{"compound": "Zn₂Si₂AsP₃", "space_group": "C2", "method": "G0W0 from r2SCAN, with spin-orbit coupling where it matters, averaged at 300 K, over all directions", "mean effective mass of conduction electrons from one-shot GW [m₀]": 0.385}
{"compound": "HfCrSi", "space_group": "Pnma", "method": "r²SCAN", "computed energy band gap [eV]": 0.0}
{"compound": "cubic CaTiO₃", "method": "r2SCAN, harmonic", "maximum Γ-point phonon frequency ω_max (r²SCAN, no non-analytic term correction) [1/cm]": 589, "largest-magnitude imaginary frequency in the r2SCAN phonon spectrum (shown as negative, 0 if none) [1/cm]": -208, "r2SCAN frequency of the lowest optical mode at Γ (imaginary modes shown as negative) [1/cm]": -130.4, "ω_max (r2SCAN) [1/cm]": 902, "DFT (r2SCAN) frequency of the lowest-lying period-doubling lattice mode (imaginary taken as negative) [1/cm]": -208, "frequency of the octahedral rotation mode with the r²SCAN functional (negative means imaginary) [1/cm]": -208}
{"compound": "In₃AlP₄", "space_group": "P4̄3m", "method": "HSE", "computed energy band gap [eV]": 2.1, "lab value": "In3AlP4 (alloy, P63mc): band gap 2.05 eV (nanostructure, 300 K, cathodoluminescence)"}
{"compound": "CuTaO₃", "space_group": "C2/m", "method": "Boltzmann equation in r2SCAN+U", "relative contribution of phonon coherences to the lattice thermal conductivity at room temperature (BTE, r2SCAN+U) [%]": 10.38, "maximum-to-minimum directional phonon thermal conductivity ratio at room temperature from r²SCAN+U": 2.82, "lowest directional κL at room temperature (r²SCAN+U) [W m⁻¹ K⁻¹]": 1.81, "mode-averaged phonon linewidth normalized by frequency at room temperature in r2SCAN with a Hubbard U correction [%]": 2.9, "average lattice thermal conductivity at room temperature from the Boltzmann transport equation with r2SCAN+U [W m⁻¹ K⁻¹]": 3.10}
{"compound": "LuTaO₄", "space_group": "P2/c", "system": "(111̄) surface", "method": "r²SCAN", "surface energy [J/m2]": 1.0}
{"compound": "willemite-type Zn₂GeO₄", "system": "temperature: 300, mass of: Ge, mass: 220.0", "method": "Boltzmann equation in the hybrid HSE06, with Ge's mass set to 220", "orientationally averaged κph at room temperature from the BTE with HSE06 force constants and an artificial mass for one element [W m⁻¹ K⁻¹]": 6.13, "κL along the highest-κL direction with one element's mass modified (BTE, HSE06, 300 K) [W m⁻¹ K⁻¹]": 8.87, "HSE06 Boltzmann-transport lattice thermal conductivity κl along the poorest-conducting direction at room temperature after mass substitution on one element [W m⁻¹ K⁻¹]": 4.76, "phonon thermal conductivity anisotropy (highest/lowest direction) at room temperature from the Boltzmann equation in HSE06, with mass substitution on one element": 1.86, "average isotopically pure lattice thermal conductivity at room temperature (BTE, HSE06, atomic mass of one element changed) [W m⁻¹ K⁻¹]": 6.29, "mean relative phonon linewidth at room temperature (BTE, HSE06, one element's mass changed) [%]": 1.20}
{"compound": "Hf₄ZrN₅", "space_group": "R3̄m", "method": "r²SCAN", "net spin moment [μ_B/atom]": 0.0}